- Pt4S3Se5 (P3m1, #156), +1.2% biaxial strain in the (0001) plane: r2SCAN+D3(BJ) density of states within about 0.4 eV of the Fermi level 0.160 states/eV per atom, energy relative to the unstrained cell 3.404 meV/atom, mean in-plane stress, positive in tension 2.177 GPa
- tantalum niobium phosphide TaNb3P4 (Pm, #6), +1% uniaxial strain along [001]: PET-OMAD-S (machine-learned potential) volume 17 Å³/atom
- titanium tantalum niobium nitride TiTaNb4N6 (P3m1, #156), +4.5% shear strain between [0001] and [1-100]: PBE mean distance to the nearest neighbour 2.174 Å, shortest distance from N to its first shell of neighbours 2.109 Å, longest distance from N to its first shell of neighbours 2.313 Å
- strontium iron tin oxide SrFe2SnO6 (P4/mmm, #123): r2SCAN+rVV10 density of states within about 0.2 eV of the Fermi level 0.270 states/eV per atom, spin polarisation near the Fermi level 25.85 %, largest spin moment on one atom 3.151 μB
- magnesium metagermanate ilmenite: PET-OMat-S (machine-learned potential) elastic constant C44 74.73 GPa, Poisson's ratio (Hill average) 0.266, longitudinal speed of sound in a polycrystal 7.719 km/s, transverse speed of sound in a polycrystal 4.359 km/s, elastic Debye temperature 667.7 K; vs experiment: longitudinal speed of sound = 7.97 km/s (ilmenite structure, polycrystal), transverse speed of sound = 4.21 km/s (ilmenite structure, polycrystal)
- cadmium ferrite (I4_1/amd, #141), +2% biaxial strain in the (001) plane: MACE-MPA-0 (machine-learned potential) (remark: doubtful) energy relative to the unstrained cell 4.665 meV/atom, mean in-plane stress, positive in tension 2.971 GPa
- CuAg2TeS3Cl (Cm, #8): SevenNet-0+D3(BJ) (machine-learned potential) volume 22 Å³/atom
- Ga4Al2PAs5 (Cm, #8), +3% biaxial strain in the (100) plane, other dimensions held: GFN1-xTB (tight binding) energy relative to the unstrained cell 16.95 meV/atom, mean in-plane stress, positive in tension 3.707 GPa
- Si3GeSn2 (Imm2), -1.6% uniaxial strain along [001]: SCAN volume 25 Å³/atom
- MoSSe (P-6m2, #187): LDA volume 18 Å³/atom
- hexagonal close-packed elemental silver: r2SCAN volume 17 Å³/atom; vs experiment: volume = 17.81 Å³/atom (diffraction)
- GaAlSb2 (P-4m2): AM05 calculated band gap 0.5 eV
- Mg2SnSiN4 (I-4, #82), +2% biaxial strain in the (001) plane: PET-OMAD-S+D3(BJ) (machine-learned potential) energy relative to the unstrained cell 3.141 meV/atom, mean in-plane stress, positive in tension 2.190 GPa
- Cs2HgBiF6 (Fm-3m), at 3 GPa: PBEsol density of states at the Fermi level 0.329 states/eV per atom
- baddeleyite-type hafnium dioxide: r2SCAN energy of formation -3.9 eV/atom; vs experiment: formation enthalpy = -1144.7 kJ/mol (monoclinic, 298 K)
- Li2ZrMoO6 (R3): AM05 volume 11 Å³/atom
- GeSi3 (P3m1, #156), +2.4% biaxial strain in the (0001) plane: CHGNet 0.3.0 (machine-learned potential) energy relative to the unstrained cell 6.725 meV/atom, mean in-plane stress, positive in tension 1.857 GPa
- YSeH (P-6m2, #187), -1.2% uniaxial strain along [11-20]: HSE06@PBE calculated smallest direct gap 2.779 eV
- Pb3SnS2Se2 (Pmmm, #47), -2% uniaxial strain along [100]: revPBE energy relative to the unstrained cell 2.105 meV/atom, uniaxial stress, positive in tension -1.158 GPa
- titanium tin oxide TiSn3O8 (Cmmm, #65): PBEsol calculated band gap 1.8 eV
- double perovskite Ba2CaOsO6, at 3 GPa: HSEsol calculated band gap 0.0 eV
- RuO2 (P42/mnm), +2.4% biaxial strain in the (001) plane, other dimensions held: PET-MAD-S 1.6 (machine-learned potential) energy relative to the unstrained cell 17.78 meV/atom, mean in-plane stress, positive in tension 10.79 GPa
- Li2AgBi intermetallic (Fm-3m, #225): PET-OMAD-S (machine-learned potential) elastic constant C11 40.02 GPa, elastic constant C12 43.49 GPa, elastic constant C44 34.59 GPa
- Ge2Si3 (R3m, #160): MS2 calculated smallest direct gap 1.518 eV